Calculated properties

compound	symmetry	case	method	remark	result	experimental value
PtNi5 (10-10) surface	P-3m1, #164	thickness t = 4.4 Å	HSE06 hybrid DFT	doubtful: it includes the strain energy of another functional's geometry	surface energy 1.82 J/m²	-
NbCoP	Pnma, #62	-	MS-PBEl	doubtful: it includes the strain energy of another functional's geometry	energy of formation -0.88 eV per atom	-
RbTlS	P3m1, #156	tellurium-on-sulfur substitution (Te_S), 1-in-9 replacement	r2SCAN+D4	-	substitution energy 0.24 eV	-
MnCo2Ge	Fm-3m, #225	iron-on-germanium substitution (Fe_Ge), 1-in-8 replacement	PBEsol+DMFT	-	largest lasting moment of a d shell in the paramagnet 3.392 μB; largest instantaneous moment of a d shell 3.577 μB	-
In2SeS	Pmn21, #31	free-standing 2D crystal, N = 2 layers	rVV10	-	electron affinity 5.06 eV	-
Y2ScCu3	P4/mmm	-	DFT (PBEsol)	without LO-TO splitting	top optical phonon 217 cm⁻¹	-
cubic pyrochlore Ca2Ta2O7	-	nickel-on-calcium substitution (Ni_Ca), 1-in-8 replacement	r2SCAN meta-GGA	-	net spin moment of the cell 2 μB; largest spin moment on one atom 1.617 μB	-
MgYAu2 (110) surface	P4/mmm, #123	thickness t = 4.8 Å	HSE12s	doubtful	density of states within about 0.2 eV of the Fermi level 0.683 states/eV per atom	-
Pt8Ge (110) surface	I4/mmm, #139	thickness t = 11.7 Å	DFT (PBEsol)	-	surface energy 2.18 J/m²	-
NbTe5	Cmcm, #63	neutral tellurium monovacancy (V_Te) (6-fold site), 36-atom simulation cell	r2SCAN+rVV10	-	density of states within about 0.4 eV of the Fermi level 0.375 states/eV per atom	-
MgFeCr4O8	Imm2, #44	neutral iron-on-chromium antisite (Fe_Cr) (site 2 of 2), 28-atom simulation cell	HSEsol	-	net spin moment of the cell 6 μB; largest spin moment on one atom 4.122 μB	-
IrPS3Se	C2/m, #12	-	rev-vdW-DF2	-	calculated smallest direct gap 1.437 eV	-
Ge2Si3C3	Amm2, #38	neutral germanium interstitial (Ge_i), 32-atom simulation cell	r2SCAN meta-GGA	-	density of states within about 0.4 eV of the Fermi level 0.161 states/eV per atom	-
SrPd3Au2	P6/mmm, #191	neutral gold-on-palladium antisite (Au_Pd), relative to the pure elements, supercell of 36 atoms	r2SCAN meta-GGA	-	defect formation energy -0.25 eV	-
HfPdSb	Pnma, #62	cadmium-on-antimony substitution (Cd_Sb), 1-in-8 replacement	DFT-LDA	-	density of states within about 0.4 eV of the Fermi level 0.443 states/eV per atom	-
HfZr4C5	I4/mmm	(110) surface, 7.0 Å film	HSE06 hybrid DFT	-	calculated band gap 0.00 eV	-
BeAgVO4	I-4	neutral Be interstitial, 35-atom cell, from the pure elements	HSE06 hybrid DFT	doubtful: it includes the strain energy of another functional's geometry	defect formation energy -1.29 eV	-
YFe6Si6 (10-11) surface	P6/mmm, #191	thickness t = 11.1 Å	r2SCAN meta-GGA	-	surface energy 1.84 J/m²	-
stibnite Sb2S3	Pnma	W substituting for Sb (5-fold site), 1 in 16	MACE-MPA-0 (machine-learned potential)	doubtful: it includes the strain energy of another functional's geometry	substitution energy 1.15 eV	-
CsSrBi	P4/nmm	In substituting for Sr, 1 in 8	SOGGA11	doubtful	net spin moment of the cell 0.136 μB; largest spin moment on one atom 0.016 μB	-
FeIr3Ga2	P4/mmm	(101) surface, 5.7 Å film	DFT (PBEsol)	-	calculated band gap 0.00 eV	-
MoRh2 (100) surface	Pnma, #62	thickness t = 9.4 Å	HSE06 hybrid DFT	doubtful: it includes the strain energy of another functional's geometry	surface energy 2.88 J/m²	-
RuInPb	Imma, #74	-	DFT (PBEsol)	-	transverse speed of sound in a polycrystal 1.883 km/s; elastic Debye temperature 224.0 K	-
ScAg4	I4/m, #87	-	r2SCAN meta-GGA	-	energy of formation -0.19 eV per atom	-
Zr3Nb2Ge3	P63/mcm, #193	neutral germanium monovacancy (V_Ge), 32-atom simulation cell	r2SCAN+D3(BJ)	-	density of states within about 0.4 eV of the Fermi level 0.573 states/eV per atom	-
Ag2HgSiOSe3	Cm, #8	-	r2SCAN meta-GGA	-	volume 23.5 Å³ per atom	-
α-BiFeO3	-	-	TASK	-	largest spin moment on one atom 4.127 μB	ordered moment = 3.9 μB (for Fe, give or take 0.2, including the spin that spreads onto neighbouring oxygen, at 5 K, by inelastic neutron scattering, on a single crystal)
LiAgC2 (11-20) surface	P-6m2, #187	thickness t = 7.5 Å	HISS	-	electron affinity 5.37 eV	-
MgLa2NbO6 (11-20) surface	R-3, #148	thickness t = 11.4 Å	r2SCAN meta-GGA	-	surface energy 0.94 J/m²	-
Sr4CaO5 (001) surface	I4/m, #87	thickness t = 10.1 Å	HSE06 hybrid DFT	-	electron affinity 0.84 eV	-
YbCu4Cd	F-43m, #216	-	HSE06 hybrid DFT	doubtful	density of states within about 0.4 eV of the Fermi level 0.424 states/eV per atom	-
Ge4STe3	Cm, #8	iodine-on-tellurium substitution (I_Te) (site 1 of 4), 1-in-12 replacement	HSE06 hybrid DFT	doubtful: it includes the strain energy of another functional's geometry	substitution energy 1.05 eV	-